Relaxed structures from a DFT study of Pt on Mo's site in MoSe2 (P63/mmc)

They can include metastable forms and reference structures, such as a clean host or a free molecule. Learned potentials proposed many of the starting structures, and made any amorphous part.

A periodic cell (Mo37PtSe76, charge -2), relaxed in r2SCAN+rVV10:
114
Lattice="-11.5687 -8.5875 0 -13.2214 5.725 0 -6.6107 0 -13.0926" pbc="T T T"
Se -16.399 -7.62 -11.474
Se -24.783 -4.772 -11.472
Se -18.185 -4.787 -11.46
Se -21.495 -4.737 -11.477
Se -14.863 -4.744 -11.475
Se -26.38 -1.92 -11.51
Se -23.114 -1.888 -11.48
Se -19.828 -1.9 -11.48
Se -16.537 -1.91 -11.485
Se -13.24 -1.897 -11.477
Se -9.959 -1.922 -11.497
Se -11.632 0.945 -11.513
Se -24.788 0.956 -11.474
Se -21.481 0.975 -11.482
Se -18.189 0.963 -11.475
Se -14.894 0.953 -11.485
Se -8.386 0.975 -11.472
Se -19.838 3.846 -11.457
Se -16.491 3.799 -11.497
Pt -18.178 -7.379 -9.826
Mo -14.71 -6.635 -9.819
Mo -26.43 -3.818 -9.819
Mo -23.135 -3.792 -9.819
Mo -19.878 -3.784 -9.816
Mo -16.486 -3.786 -9.816
Mo -13.217 -3.798 -9.818
Mo -24.768 -0.962 -9.818
Mo -8.375 -0.964 -9.821
Mo -21.469 -0.921 -9.818
Mo -18.18 -0.949 -9.818
Mo -14.899 -0.939 -9.819
Mo -11.589 -0.947 -9.819
Mo -23.143 1.916 -9.819
Mo -19.837 1.92 -9.819
Mo -16.527 1.913 -9.819
Mo -13.244 1.892 -9.819
Mo -10.081 1.958 -9.821
Mo -18.077 4.758 -9.821
Se -16.405 -7.617 -8.172
Se -18.183 -4.776 -8.163
Se -11.566 -4.769 -8.163
Se -21.498 -4.739 -8.159
Se -14.861 -4.745 -8.161
Se -23.114 -1.888 -8.157
Se -19.828 -1.898 -8.155
Se -16.536 -1.907 -8.151
Se -13.239 -1.896 -8.161
Se -21.481 0.976 -8.156
Se -18.189 0.965 -8.164
Se -14.894 0.954 -8.154
Se -8.381 0.98 -8.175
Se -19.838 3.848 -8.184
Se -13.214 3.816 -8.166
Se -26.381 -1.92 -8.128
Se -9.958 -1.92 -8.142
Se -11.63 0.946 -8.126
Se -16.492 3.801 -8.143
Se -18.178 -6.679 -4.942
Se -14.871 -6.677 -4.932
Se -11.568 -6.676 -4.928
Se -23.139 -3.814 -4.931
Se -19.831 -3.818 -4.945
Se -16.527 -3.819 -4.944
Se -13.219 -3.816 -4.931
Se -9.919 -3.817 -4.928
Se -21.487 -0.954 -4.933
Se -18.179 -0.954 -4.939
Se -14.87 -0.956 -4.932
Se -11.569 -0.957 -4.928
Se -8.266 -0.955 -4.935
Se -4.957 -0.954 -4.937
Se -19.833 1.909 -4.935
Se -16.525 1.908 -4.933
Se -13.221 1.91 -4.93
Se -9.916 1.908 -4.935
Se -14.872 4.772 -4.93
Mo -13.219 -7.632 -3.269
Mo -21.483 -4.769 -3.274
Mo -18.177 -4.768 -3.282
Mo -14.873 -4.767 -3.273
Mo -11.569 -4.768 -3.265
Mo -8.263 -4.77 -3.273
Mo -23.136 -1.907 -3.269
Mo -19.831 -1.909 -3.278
Mo -16.527 -1.911 -3.278
Mo -13.22 -1.911 -3.267
Mo -9.915 -1.909 -3.268
Mo -6.61 -1.907 -3.276
Mo -18.179 0.955 -3.275
Mo -14.873 0.955 -3.271
Mo -11.569 0.955 -3.272
Mo -8.262 0.954 -3.276
Mo -4.958 0.955 -3.276
Mo -16.526 3.818 -3.273
Mo -13.221 3.818 -3.268
Se -14.876 -6.677 -1.614
Se -11.567 -6.678 -1.604
Se -23.135 -3.816 -1.609
Se -19.828 -3.816 -1.618
Se -16.529 -3.815 -1.615
Se -13.22 -3.819 -1.601
Se -9.917 -3.818 -1.602
Se -6.61 -3.815 -1.613
Se -21.481 -0.954 -1.612
Se -18.178 -0.955 -1.618
Se -14.877 -0.956 -1.613
Se -11.568 -0.954 -1.607
Se -8.26 -0.953 -1.613
Se -4.959 -0.953 -1.615
Se -16.527 1.908 -1.614
Se -13.22 1.909 -1.609
Se -9.913 1.909 -1.616
Se -6.611 1.911 -1.619
Se -14.875 4.772 -1.608

A periodic cell (Mo37PtSe76, charge +1, atomic moments summing to 0.7 μB), relaxed in r2SCAN+rVV10 with forces of up to 0.13 eV/Å left:
114
Lattice="-11.5687 -8.5875 0 -13.2214 5.725 0 -6.6107 0 -13.0926" pbc="T T T"
Se -16.486 -7.731 -11.543
Se -24.787 -4.772 -11.494
Se -21.475 -4.764 -11.462
Se -14.912 -4.783 -11.483
Se -18.195 -4.61 -11.496
Se -26.436 -1.92 -11.513
Se -23.159 -1.911 -11.489
Se -19.855 -1.852 -11.483
Se -16.52 -1.862 -11.483
Se -13.211 -1.912 -11.492
Se -9.923 -1.914 -11.509
Se -21.516 0.948 -11.485
Se -24.81 0.952 -11.493
Se -18.173 0.956 -11.495
Se -14.853 0.957 -11.497
Se -11.54 0.955 -11.494
Se -19.846 3.742 -11.52
Se -16.51 3.794 -11.535
Se -8.138 0.941 -11.39
Mo -14.873 -6.718 -9.858
Mo -18.194 4.651 -9.867
Mo -26.457 -3.816 -9.841
Mo -23.152 -3.81 -9.821
Mo -16.55 -3.757 -9.814
Mo -13.241 -3.821 -9.83
Mo -19.839 -3.724 -9.794
Mo -8.239 -1.08 -9.824
Mo -24.816 -0.951 -9.83
Mo -21.52 -0.944 -9.823
Mo -18.182 -0.922 -9.822
Mo -14.852 -0.944 -9.83
Mo -11.556 -0.948 -9.827
Mo -23.166 1.919 -9.827
Mo -19.84 1.885 -9.832
Mo -16.507 1.913 -9.836
Mo -13.204 1.912 -9.832
Mo -9.91 1.889 -9.812
Pt -18.415 -6.28 -9.71
Se -16.65 -7.631 -8.333
Se -21.5 -4.762 -8.158
Se -14.902 -4.797 -8.18
Se -11.593 -4.773 -8.165
Se -26.468 -1.922 -8.17
Se -23.169 -1.907 -8.16
Se -13.214 -1.913 -8.168
Se -16.509 -1.847 -8.161
Se -8.239 0.917 -8.18
Se -21.514 0.958 -8.168
Se -18.166 0.97 -8.167
Se -14.859 0.967 -8.172
Se -11.566 0.952 -8.157
Se -19.821 3.757 -8.158
Se -16.53 3.812 -8.163
Se -13.236 3.817 -8.171
Se -9.927 -1.918 -8.141
Se -19.861 -1.82 -8.146
Se -18.193 -4.509 -8.036
Se -18.177 -6.676 -4.934
Se -14.875 -6.681 -4.938
Se -11.568 -6.679 -4.936
Se -23.138 -3.817 -4.934
Se -19.834 -3.812 -4.928
Se -16.522 -3.814 -4.929
Se -13.222 -3.817 -4.935
Se -9.915 -3.816 -4.934
Se -21.484 -0.952 -4.931
Se -18.178 -0.952 -4.93
Se -14.873 -0.953 -4.934
Se -11.568 -0.954 -4.936
Se -8.262 -0.952 -4.934
Se -4.957 -0.951 -4.936
Se -19.832 1.908 -4.932
Se -16.527 1.91 -4.935
Se -13.221 1.909 -4.936
Se -9.914 1.909 -4.936
Se -14.875 4.771 -4.937
Mo -13.222 -7.633 -3.278
Mo -21.486 -4.771 -3.273
Mo -18.178 -4.769 -3.273
Mo -14.872 -4.775 -3.273
Mo -11.569 -4.771 -3.276
Mo -8.264 -4.771 -3.272
Mo -23.138 -1.908 -3.275
Mo -19.832 -1.906 -3.271
Mo -16.525 -1.907 -3.271
Mo -13.221 -1.908 -3.277
Mo -9.915 -1.907 -3.276
Mo -6.61 -1.908 -3.275
Mo -18.179 0.956 -3.273
Mo -14.875 0.954 -3.276
Mo -11.568 0.954 -3.277
Mo -8.262 0.956 -3.275
Mo -4.956 0.955 -3.274
Mo -16.528 3.818 -3.276
Mo -13.224 3.817 -3.277
Se -14.87 -6.681 -1.612
Se -11.569 -6.677 -1.618
Se -23.14 -3.816 -1.617
Se -19.831 -3.816 -1.615
Se -16.523 -3.817 -1.614
Se -13.22 -3.815 -1.616
Se -9.918 -3.814 -1.615
Se -6.611 -3.815 -1.614
Se -21.487 -0.955 -1.612
Se -18.177 -0.952 -1.613
Se -14.872 -0.952 -1.615
Se -11.567 -0.953 -1.618
Se -8.262 -0.953 -1.617
Se -4.957 -0.953 -1.615
Se -16.525 1.91 -1.616
Se -13.221 1.907 -1.619
Se -9.915 1.908 -1.617
Se -6.608 1.91 -1.615
Se -14.875 4.774 -1.616

A periodic cell (Mo37PtSe76, charge +1, atomic moments summing to 0.9 μB), relaxed in r2SCAN+rVV10 with forces of up to 0.13 eV/Å left:
114
Lattice="-11.5687 -8.5875 0 -13.2214 5.725 0 -6.6107 0 -13.0926" pbc="T T T"
Se -24.792 -4.774 -11.477
Se -21.499 -4.751 -11.483
Se -14.89 -4.773 -11.472
Se -18.207 -4.643 -11.486
Se -26.442 -1.919 -11.49
Se -23.156 -1.9 -11.482
Se -16.513 -1.868 -11.495
Se -13.206 -1.909 -11.473
Se -9.916 -1.908 -11.506
Se -19.844 -1.845 -11.498
Se -11.549 0.946 -11.5
Se -24.801 0.958 -11.482
Se -21.508 0.953 -11.48
Se -18.166 0.955 -11.477
Se -14.85 0.952 -11.481
Se -19.828 3.753 -11.495
Se -16.497 3.786 -11.51
Se -16.515 -7.707 -11.447
Se -8.141 0.99 -11.362
Mo -14.853 -6.712 -9.82
Pt -17.976 -6.472 -9.82
Mo -26.45 -3.824 -9.819
Mo -23.149 -3.807 -9.82
Mo -13.226 -3.821 -9.819
Mo -19.901 -3.709 -9.82
Mo -16.532 -3.744 -9.819
Mo -8.245 -1.067 -9.819
Mo -24.807 -0.95 -9.819
Mo -21.502 -0.944 -9.82
Mo -18.172 -0.943 -9.819
Mo -14.862 -0.95 -9.819
Mo -11.544 -0.947 -9.819
Mo -23.159 1.92 -9.819
Mo -19.84 1.882 -9.82
Mo -16.497 1.911 -9.819
Mo -13.198 1.9 -9.819
Mo -9.96 1.932 -9.82
Mo -18.161 4.61 -9.82
Se -8.141 0.991 -8.28
Se -16.516 -7.707 -8.194
Se -21.499 -4.751 -8.157
Se -14.89 -4.773 -8.168
Se -11.58 -4.766 -8.157
Se -18.208 -4.644 -8.153
Se -23.155 -1.9 -8.158
Se -13.206 -1.909 -8.165
Se -21.508 0.953 -8.159
Se -18.166 0.956 -8.161
Se -14.85 0.953 -8.157
Se -13.223 3.814 -8.162
Se -26.442 -1.918 -8.149
Se -16.513 -1.869 -8.144
Se -9.915 -1.908 -8.133
Se -19.844 -1.845 -8.141
Se -11.549 0.946 -8.139
Se -19.827 3.753 -8.144
Se -16.497 3.787 -8.129
Se -18.175 -6.68 -4.93
Se -14.873 -6.682 -4.932
Se -11.567 -6.679 -4.933
Se -23.139 -3.817 -4.931
Se -19.83 -3.816 -4.932
Se -16.526 -3.817 -4.933
Se -13.223 -3.817 -4.932
Se -9.914 -3.817 -4.932
Se -21.485 -0.953 -4.931
Se -18.178 -0.952 -4.93
Se -14.874 -0.954 -4.933
Se -11.568 -0.954 -4.935
Se -8.261 -0.95 -4.935
Se -4.956 -0.955 -4.929
Se -19.833 1.906 -4.931
Se -16.527 1.908 -4.93
Se -13.222 1.91 -4.932
Se -9.91 1.907 -4.937
Se -14.873 4.77 -4.929
Mo -13.219 -7.633 -3.274
Mo -21.484 -4.772 -3.276
Mo -18.178 -4.771 -3.273
Mo -14.873 -4.772 -3.273
Mo -11.568 -4.77 -3.274
Mo -8.264 -4.772 -3.27
Mo -23.137 -1.908 -3.273
Mo -19.832 -1.908 -3.273
Mo -16.526 -1.908 -3.273
Mo -13.221 -1.907 -3.275
Mo -9.914 -1.907 -3.277
Mo -6.611 -1.909 -3.274
Mo -18.179 0.955 -3.271
Mo -14.873 0.954 -3.273
Mo -11.567 0.954 -3.277
Mo -8.26 0.956 -3.273
Mo -4.956 0.954 -3.27
Mo -16.525 3.817 -3.27
Mo -13.221 3.816 -3.27
Se -14.869 -6.681 -1.611
Se -11.566 -6.677 -1.616
Se -23.135 -3.818 -1.614
Se -19.832 -3.817 -1.616
Se -16.526 -3.817 -1.615
Se -13.221 -3.815 -1.615
Se -9.917 -3.814 -1.614
Se -6.612 -3.816 -1.613
Se -21.485 -0.957 -1.611
Se -18.179 -0.955 -1.614
Se -14.873 -0.954 -1.615
Se -11.567 -0.952 -1.618
Se -8.263 -0.953 -1.616
Se -4.959 -0.956 -1.613
Se -16.526 1.908 -1.613
Se -13.22 1.905 -1.614
Se -9.916 1.908 -1.617
Se -6.609 1.909 -1.612
Se -14.872 4.776 -1.61

A periodic cell (Mo17PtSe36, charge +1, atomic moments summing to 0.7 μB), relaxed in r2SCAN+rVV10:
54
Lattice="9.916 0 0 4.958 8.5875 0 0 0 13.0926" pbc="T T T"
Se 8.243 6.683 1.536
Se 4.897 0.929 1.595
Se 8.179 0.907 1.581
Se 3.229 3.786 1.644
Se 6.555 3.803 1.604
Se 4.911 6.643 1.599
Se 11.499 6.659 1.589
Se 1.613 0.851 1.673
Se 9.802 3.864 1.671
Mo 6.512 1.907 3.246
Mo 13.166 7.551 3.241
Mo 3.29 1.843 3.293
Mo 4.912 4.751 3.275
Mo 11.495 4.815 3.294
Mo 8.112 4.894 3.285
Mo 6.624 7.451 3.285
Mo 9.861 7.616 3.277
Pt 10.271 2.134 3.389
Se 8.345 1.004 4.741
Se 4.948 0.933 4.949
Se 3.249 3.797 4.928
Se 6.555 3.784 4.937
Se 4.892 6.652 4.938
Se 1.702 0.824 4.975
Se 9.824 3.956 4.979
Se 8.25 6.686 5.033
Se 11.535 6.704 4.952
Se 3.309 1.899 8.173
Se 6.617 1.898 8.171
Se 9.92 1.901 8.17
Se 4.958 4.76 8.175
Se 8.262 4.762 8.178
Se 11.573 4.764 8.172
Se 6.611 7.623 8.179
Se 9.921 7.627 8.178
Se 13.224 7.628 8.172
Mo 1.659 0.95 9.83
Mo 4.966 0.952 9.83
Mo 8.272 0.951 9.831
Mo 3.309 3.81 9.831
Mo 6.615 3.809 9.832
Mo 9.923 3.811 9.828
Mo 4.962 6.673 9.831
Mo 8.27 6.675 9.833
Mo 11.578 6.675 9.831
Se 3.308 1.899 11.488
Se 6.616 1.898 11.488
Se 9.921 1.901 11.487
Se 4.957 4.76 11.486
Se 8.266 4.76 11.485
Se 11.57 4.761 11.488
Se 6.611 7.625 11.486
Se 9.923 7.626 11.484
Se 13.225 7.627 11.488

A periodic cell (Mo37PtSe76, charge +1, atomic moments summing to 0.7 μB), relaxed in r2SCAN+rVV10:
114
Lattice="-11.5687 -8.5875 0 -13.2214 5.725 0 -6.6107 0 -13.0926" pbc="T T T"
Se -24.841 -4.782 -11.492
Se -21.545 -4.758 -11.497
Se -14.94 -4.788 -11.457
Se -26.477 -1.925 -11.491
Se -23.191 -1.911 -11.491
Se -19.885 -1.874 -11.5
Se -16.573 -1.902 -11.492
Se -13.276 -1.928 -11.489
Se -9.997 -1.939 -11.529
Se -24.85 0.944 -11.49
Se -21.547 0.947 -11.495
Se -18.225 0.945 -11.486
Se -14.92 0.939 -11.492
Se -11.645 0.932 -11.526
Se -8.368 0.903 -11.528
Se -19.87 3.784 -11.502
Se -16.546 3.784 -11.502
Se -16.553 -7.701 -11.441
Se -18.27 -4.728 -11.438
Mo -8.342 -1.03 -9.874
Mo -10.034 1.909 -9.864
Mo -14.873 -6.731 -9.802
Mo -26.484 -3.832 -9.824
Mo -23.197 -3.821 -9.831
Mo -16.587 -3.76 -9.798
Mo -13.271 -3.828 -9.822
Mo -19.948 -3.739 -9.816
Mo -24.836 -0.961 -9.826
Mo -21.54 -0.95 -9.828
Mo -18.224 -0.954 -9.821
Mo -14.92 -0.962 -9.827
Mo -11.615 -0.962 -9.841
Mo -23.198 1.904 -9.833
Mo -19.891 1.89 -9.832
Mo -16.564 1.894 -9.826
Mo -13.268 1.892 -9.834
Mo -18.192 4.66 -9.818
Pt -17.811 -6.445 -9.706
Se -8.209 1.007 -8.36
Se -21.551 -4.782 -8.174
Se -14.917 -4.777 -8.158
Se -11.616 -4.775 -8.164
Se -23.186 -1.915 -8.166
Se -13.261 -1.916 -8.171
Se -9.97 -1.908 -8.167
Se -14.909 0.942 -8.166
Se -11.615 0.937 -8.167
Se -21.548 0.953 -8.168
Se -18.231 0.954 -8.167
Se -19.897 3.797 -8.177
Se -13.265 3.799 -8.168
Se -16.465 -7.736 -8.109
Se -18.255 -4.633 -8.103
Se -26.447 -1.931 -8.145
Se -19.893 -1.864 -8.143
Se -16.562 -1.872 -8.141
Se -16.54 3.775 -8.141
Se -18.173 -6.677 -4.937
Se -14.867 -6.677 -4.933
Se -11.564 -6.677 -4.934
Se -23.134 -3.815 -4.934
Se -19.828 -3.812 -4.934
Se -16.52 -3.813 -4.934
Se -13.217 -3.815 -4.935
Se -9.911 -3.815 -4.935
Se -21.482 -0.951 -4.933
Se -18.176 -0.951 -4.933
Se -14.87 -0.952 -4.934
Se -11.564 -0.952 -4.937
Se -4.953 -0.955 -4.932
Se -8.259 -0.949 -4.939
Se -19.829 1.91 -4.934
Se -16.523 1.91 -4.933
Se -13.218 1.912 -4.935
Se -9.908 1.909 -4.941
Se -14.869 4.772 -4.931
Mo -13.215 -7.631 -3.274
Mo -21.48 -4.77 -3.278
Mo -18.174 -4.769 -3.278
Mo -14.868 -4.768 -3.275
Mo -11.563 -4.768 -3.276
Mo -8.26 -4.769 -3.274
Mo -23.132 -1.906 -3.275
Mo -19.828 -1.905 -3.275
Mo -16.522 -1.905 -3.275
Mo -13.216 -1.906 -3.277
Mo -9.91 -1.905 -3.279
Mo -6.608 -1.906 -3.277
Mo -18.176 0.957 -3.274
Mo -14.869 0.956 -3.276
Mo -11.563 0.957 -3.28
Mo -8.257 0.958 -3.278
Mo -4.952 0.957 -3.276
Mo -16.522 3.818 -3.273
Mo -13.216 3.819 -3.274
Se -14.868 -6.677 -1.616
Se -11.563 -6.676 -1.616
Se -23.131 -3.815 -1.616
Se -19.828 -3.816 -1.62
Se -16.523 -3.815 -1.618
Se -13.215 -3.813 -1.616
Se -9.913 -3.812 -1.616
Se -6.608 -3.814 -1.616
Se -21.481 -0.952 -1.614
Se -18.176 -0.952 -1.616
Se -14.869 -0.952 -1.618
Se -11.563 -0.951 -1.621
Se -8.26 -0.951 -1.619
Se -4.956 -0.952 -1.618
Se -16.522 1.909 -1.616
Se -13.216 1.909 -1.619
Se -9.911 1.91 -1.621
Se -6.606 1.911 -1.619
Se -14.869 4.775 -1.614

A periodic cell (Mo17PtSe36, charge +2), relaxed in HSE06:
54
Lattice="9.916 0 0 4.958 8.5875 0 0 0 13.0926" pbc="T T T"
Se 8.296 6.702 1.524
Se 4.963 0.938 1.602
Se 3.28 3.805 1.646
Se 6.591 3.816 1.619
Se 4.947 6.662 1.617
Se 11.552 6.695 1.601
Se 1.705 0.857 1.664
Se 8.344 1 1.741
Se 9.857 3.919 1.659
Mo 3.342 1.863 3.27
Mo 6.538 1.934 3.27
Pt 10.111 2.028 3.269
Mo 4.955 4.769 3.269
Mo 11.546 4.83 3.269
Mo 8.144 4.924 3.269
Mo 6.678 7.453 3.27
Mo 9.9 7.627 3.269
Mo 13.21 7.551 3.269
Se 8.344 0.998 4.799
Se 1.704 0.857 4.877
Se 4.963 0.936 4.937
Se 3.28 3.805 4.893
Se 6.593 3.815 4.92
Se 9.857 3.921 4.878
Se 4.946 6.66 4.922
Se 11.553 6.694 4.938
Se 8.296 6.701 5.014
Se 3.301 1.905 8.181
Se 6.609 1.906 8.181
Se 9.914 1.907 8.181
Se 4.952 4.767 8.183
Se 8.258 4.768 8.184
Se 11.565 4.769 8.181
Se 6.606 7.631 8.185
Se 9.916 7.635 8.185
Se 13.218 7.633 8.181
Mo 1.653 0.957 9.817
Mo 4.96 0.959 9.816
Mo 8.266 0.958 9.816
Mo 3.304 3.817 9.816
Mo 6.61 3.817 9.817
Mo 9.917 3.818 9.815
Mo 4.957 6.68 9.816
Mo 8.264 6.682 9.816
Mo 11.572 6.681 9.817
Se 4.951 4.767 11.449
Se 8.26 4.768 11.448
Se 6.606 7.63 11.449
Se 9.917 7.633 11.447
Se 3.302 1.906 11.452
Se 6.609 1.905 11.452
Se 9.914 1.907 11.451
Se 11.564 4.768 11.451
Se 13.218 7.633 11.451

A periodic cell (Mo17PtSe36), relaxed in HSE06:
54
Lattice="9.916 0 0 4.958 8.5875 0 0 0 13.0926" pbc="T T T"
Se 1.918 0.764 1.451
Se 5.006 0.915 1.614
Se 8.174 0.974 1.586
Se 8.344 6.565 1.633
Se 4.944 6.659 1.639
Se 3.203 3.805 1.69
Se 6.552 3.868 1.662
Se 11.559 6.624 1.654
Se 9.846 3.671 1.876
Pt 10.105 1.359 3.029
Mo 3.318 1.825 3.247
Mo 6.722 7.581 3.219
Mo 13.184 7.658 3.249
Mo 6.526 1.991 3.27
Mo 4.895 4.765 3.292
Mo 9.944 7.598 3.292
Mo 8.146 4.789 3.382
Mo 11.489 4.804 3.382
Se 8.365 1.132 4.759
Se 1.74 0.87 4.864
Se 4.975 0.929 4.919
Se 3.244 3.768 4.924
Se 4.96 6.723 4.866
Se 11.608 6.741 4.949
Se 6.505 3.836 4.972
Se 8.27 6.706 4.964
Se 9.85 4.029 5.103
Se 3.301 1.902 8.181
Se 6.608 1.904 8.18
Se 9.915 1.902 8.181
Se 4.948 4.771 8.179
Se 8.254 4.766 8.179
Se 11.564 4.769 8.175
Se 6.604 7.629 8.184
Se 9.915 7.629 8.18
Se 13.218 7.634 8.179
Mo 1.654 0.953 9.82
Mo 4.96 0.953 9.815
Mo 8.265 0.955 9.819
Mo 3.301 3.818 9.814
Mo 6.606 3.818 9.816
Mo 9.915 3.817 9.811
Mo 4.954 6.679 9.816
Mo 8.264 6.675 9.814
Mo 11.57 6.677 9.815
Se 3.307 1.907 11.449
Se 6.606 1.907 11.45
Se 8.261 4.762 11.45
Se 6.608 7.62 11.448
Se 9.913 7.625 11.449
Se 9.914 1.907 11.454
Se 4.948 4.767 11.452
Se 11.56 4.765 11.451
Se 13.215 7.629 11.453

A periodic cell (Mo17PtSe36, charge -1, net moment 1 μB), relaxed in HSE06:
54
Lattice="9.916 0 0 4.958 8.5875 0 0 0 13.0926" pbc="T T T"
Se 1.886 0.825 1.501
Se 4.984 0.891 1.572
Se 8.095 0.916 1.55
Se 8.334 6.575 1.634
Se 11.533 6.599 1.641
Se 4.96 6.67 1.636
Se 3.255 3.821 1.683
Se 6.603 3.86 1.673
Se 9.888 3.61 1.912
Pt 9.975 1.268 3.029
Mo 3.408 1.87 3.245
Mo 6.721 7.598 3.224
Mo 13.147 7.623 3.238
Mo 6.481 1.941 3.254
Mo 4.932 4.78 3.287
Mo 9.932 7.601 3.291
Mo 8.199 4.8 3.387
Mo 11.54 4.808 3.376
Se 1.712 0.959 4.811
Se 8.283 1.066 4.767
Se 3.3 3.784 4.921
Se 6.546 3.825 4.949
Se 4.965 6.732 4.862
Se 4.971 0.911 4.955
Se 8.265 6.722 4.964
Se 11.59 6.723 4.956
Se 9.88 3.99 5.108
Se 3.305 1.9 8.178
Se 6.613 1.902 8.178
Se 9.917 1.898 8.177
Se 4.955 4.769 8.174
Se 8.261 4.762 8.172
Se 11.569 4.763 8.171
Se 6.608 7.627 8.179
Se 9.919 7.625 8.177
Se 13.223 7.63 8.177
Mo 1.657 0.95 9.818
Mo 4.963 0.949 9.813
Mo 8.268 0.951 9.818
Mo 3.308 3.815 9.813
Mo 6.612 3.816 9.814
Mo 9.92 3.813 9.808
Mo 4.96 6.676 9.815
Mo 8.267 6.671 9.811
Mo 11.574 6.671 9.812
Se 3.31 1.904 11.448
Se 6.61 1.905 11.449
Se 8.266 4.759 11.449
Se 6.613 7.62 11.449
Se 9.917 7.62 11.446
Se 9.918 1.903 11.454
Se 4.955 4.764 11.452
Se 11.565 4.76 11.45
Se 13.219 7.624 11.451

A periodic cell (Mo17PtSe36, charge -2), relaxed in HSE06:
54
Lattice="9.916 0 0 4.958 8.5875 0 0 0 13.0926" pbc="T T T"
Se 1.869 0.882 1.521
Se 8.057 0.909 1.527
Se 4.965 0.914 1.556
Se 8.33 6.595 1.63
Se 11.516 6.601 1.624
Se 4.97 6.701 1.628
Se 3.286 3.862 1.663
Se 6.613 3.883 1.655
Se 9.905 3.59 1.931
Pt 9.919 1.239 3.024
Mo 3.436 1.942 3.241
Mo 6.469 1.969 3.241
Mo 6.726 7.623 3.22
Mo 13.121 7.62 3.224
Mo 4.947 4.81 3.275
Mo 9.924 7.617 3.281
Mo 8.211 4.809 3.371
Mo 11.585 4.819 3.359
Se 1.688 1.028 4.775
Se 8.242 1.056 4.763
Se 3.329 3.83 4.919
Se 6.558 3.844 4.934
Se 8.266 6.731 4.949
Se 4.966 6.758 4.854
Se 4.967 0.933 4.952
Se 11.577 6.725 4.951
Se 9.896 3.97 5.091
Se 3.305 1.921 8.162
Se 6.613 1.921 8.163
Se 9.916 1.918 8.16
Se 4.957 4.79 8.156
Se 8.264 4.781 8.151
Se 11.568 4.781 8.15
Se 6.609 7.648 8.163
Se 9.918 7.645 8.159
Se 13.223 7.649 8.161
Mo 1.657 0.971 9.803
Mo 4.963 0.969 9.8
Mo 8.269 0.971 9.804
Mo 3.308 3.836 9.798
Mo 6.614 3.837 9.8
Mo 9.92 3.833 9.793
Mo 4.962 6.696 9.801
Mo 8.268 6.689 9.796
Mo 11.574 6.69 9.796
Se 3.31 1.925 11.436
Se 6.61 1.925 11.438
Se 9.918 1.923 11.442
Se 4.957 4.785 11.44
Se 8.267 4.779 11.437
Se 11.564 4.779 11.437
Se 6.615 7.641 11.437
Se 9.917 7.639 11.434
Se 13.219 7.643 11.439

A periodic cell (Mo17PtSe36, charge +1, net moment 1 μB), relaxed in HSE06:
54
Lattice="9.916 0 0 4.958 8.5875 0 0 0 13.0926" pbc="T T T"
Se 1.877 0.782 1.476
Se 4.977 0.917 1.62
Se 8.152 0.935 1.562
Se 4.95 6.644 1.63
Se 8.334 6.592 1.63
Se 3.22 3.816 1.696
Se 6.594 3.855 1.679
Se 11.546 6.627 1.658
Se 9.869 3.705 1.863
Pt 10.05 1.399 3.025
Mo 6.69 7.581 3.229
Mo 13.191 7.643 3.247
Mo 3.305 1.843 3.259
Mo 6.536 1.943 3.268
Mo 4.916 4.761 3.298
Mo 9.931 7.613 3.301
Mo 8.201 4.827 3.397
Mo 11.512 4.816 3.397
Se 8.331 1.081 4.792
Se 1.701 0.898 4.865
Se 4.959 0.937 4.927
Se 3.264 3.782 4.946
Se 4.958 6.709 4.884
Se 6.549 3.819 4.969
Se 8.261 6.736 4.984
Se 11.608 6.758 4.959
Se 9.873 4.074 5.123
Se 3.301 1.897 8.189
Se 6.609 1.898 8.19
Se 9.915 1.898 8.192
Se 4.952 4.765 8.188
Se 8.255 4.762 8.19
Se 11.567 4.764 8.187
Se 6.606 7.625 8.192
Se 9.915 7.624 8.189
Se 13.22 7.628 8.19
Mo 1.655 0.949 9.829
Mo 4.96 0.948 9.823
Mo 8.267 0.95 9.827
Mo 3.305 3.812 9.822
Mo 6.609 3.813 9.824
Mo 9.917 3.813 9.82
Mo 4.957 6.674 9.825
Mo 8.266 6.672 9.823
Mo 11.571 6.674 9.824
Se 3.307 1.902 11.457
Se 6.606 1.901 11.457
Se 9.915 1.902 11.462
Se 4.951 4.761 11.459
Se 8.262 4.758 11.458
Se 11.563 4.761 11.458
Se 6.609 7.617 11.457
Se 9.914 7.622 11.457
Se 13.217 7.623 11.46

A periodic cell (Mo17PtSe36, net moment 2 μB), relaxed in HSE06:
54
Lattice="9.916 0 0 4.958 8.5875 0 0 0 13.0926" pbc="T T T"
Se 1.847 0.841 1.516
Se 8.079 0.882 1.517
Se 4.961 0.899 1.59
Se 8.322 6.595 1.628
Se 11.518 6.598 1.641
Se 4.961 6.661 1.626
Se 3.266 3.832 1.686
Se 6.63 3.848 1.682
Se 9.898 3.647 1.891
Pt 9.923 1.317 3.016
Mo 3.383 1.887 3.249
Mo 6.516 1.91 3.248
Mo 6.692 7.599 3.226
Mo 13.152 7.616 3.232
Mo 4.947 4.78 3.289
Mo 9.917 7.607 3.294
Mo 8.24 4.826 3.392
Mo 11.558 4.816 3.387
Se 1.672 0.978 4.806
Se 8.264 1.026 4.793
Se 4.959 0.923 4.937
Se 3.315 3.795 4.934
Se 6.578 3.807 4.942
Se 4.96 6.726 4.87
Se 8.254 6.742 4.974
Se 11.588 6.739 4.961
Se 9.897 4.03 5.114
Se 3.303 1.904 8.182
Se 6.611 1.904 8.183
Se 9.915 1.903 8.183
Se 4.956 4.771 8.18
Se 8.259 4.767 8.18
Se 11.569 4.768 8.178
Se 6.607 7.633 8.184
Se 9.916 7.63 8.182
Se 13.222 7.633 8.182
Mo 1.655 0.955 9.822
Mo 4.961 0.954 9.816
Mo 8.267 0.955 9.822
Mo 3.308 3.819 9.816
Mo 6.612 3.819 9.817
Mo 9.918 3.817 9.813
Mo 4.96 6.679 9.818
Mo 8.266 6.676 9.816
Mo 11.572 6.677 9.816
Se 9.916 7.626 11.45
Se 3.308 1.909 11.451
Se 6.607 1.908 11.451
Se 9.916 1.908 11.457
Se 4.955 4.767 11.454
Se 8.265 4.764 11.452
Se 11.565 4.765 11.452
Se 6.612 7.625 11.452
Se 13.219 7.627 11.453
